Computed values

| compound | space group | system | theory | remark | result | expt. |
|---|---|---|---|---|---|---|
| Hf4TaN4 | I4/m | - | r2SCAN | - | density of states within about 0.2 eV of the Fermi energy 0.264 states/eV per atom; G_VRH 159.2 GPa; E_Hill 397.3 GPa; second-order elastic constant C11 502.1 GPa; second-order elastic constant C12 184.8 GPa; second-order elastic constant C13 121.8 GPa | - |
| Cu5 Pd1 | P-62m, No. 189 | - | PBEsol | - | density of states within about 0.2 eV of the Fermi energy 0.352 states/eV per atom; G_VRH 51.74 GPa; E_Hill 141.2 GPa; second-order elastic constant C11 249.2 GPa; second-order elastic constant C12 158.4 GPa; second-order elastic constant C13 113.7 GPa | - |
| In1 Sb2 Sn1 | P4/mmm, No. 123 | - | r2SCAN+D3(BJ) | doubtful: the k-mesh, or the interpolation on it, may be too coarse | density of states within about 0.2 eV of the Fermi energy 0.491 states/eV per atom; average electron speed at the Fermi level 8.533 10⁵ m/s | - |
| Ag1 Ni3 Sn3 | Cm, No. 8 | lattice parameters set to Ni3CuSn3 values | LDA | - | density of states within about 0.2 eV of the Fermi energy 0.503 states/eV per atom | - |
| Ni1 Pt1 | Pmma, No. 51 | under 9 GPa pressure | PBEsol+SOC | - | density of states within about 0.2 eV of the Fermi energy 1.667 states/eV per atom; maximum site-projected spin moment 0.584 μ_B; magnitude of the largest atomic orbital magnetic moment 0.077 μ_B | Ni0.5Pt0.5 (alloy, Fm-3m) at ambient pressure: ordered moment 0.28 μB (for Ni, magnetic diffuse neutron scattering) |
| Mn2 Si1 V1 | P4/mmm, No. 123 | -1.5% equibiaxial strain in (001) | vdW-DF2 | - | density of states within about 0.2 eV of the Fermi energy 0.813 states/eV per atom; average electron speed at the Fermi level 2.264 10⁵ m/s; spin polarization near the Fermi level -63.80 %; maximum site-projected spin moment 0.586 μ_B; magneto-crystalline anisotropy energy per atom (positive values indicate an easy axis) 0.009 meV per atom; K_MCA (> 0 for an easy axis) 0.125 MJ/m³ | - |
| Mo2 Se2 Ta1 Te4 | P3m1, No. 156 | - | HSE06 | - | density of states within about 0.2 eV of the Fermi energy 0.298 states/eV per atom | - |
| U3Os2NiAl3 | P-62m | - | PBEsol | - | density of states within about 0.2 eV of the Fermi energy 1.758 states/eV per atom; spin polarization near the Fermi level 56.23 %; maximum site-projected spin moment 1.210 μ_B | - |